## MgRbAsCl6 in P312
r2SCAN+rVV10 results
in-plane (ab) electron effective mass: 2.1 m_0
electron effective mass along the c axis: 1.6 m_0

## GaMn2TiC2 in P63/mmc
r2SCAN meta-GGA results
C11: 315 GPa
C12: 69.1 GPa
C13: 99.9 GPa
C33: 328 GPa
C44: 115 GPa

## BiNa3Cl6 in C2
r2SCAN+rVV10 results
cell volume per atom: 26.5 Å^3/atom

## Ca2BN2Cl in R-3m
r2SCAN meta-GGA results
cell volume per atom: 17.6 Å^3/atom
experimental value: Ca2BN2Cl (Pnma): volume = 16.94 Å³/atom (diffraction)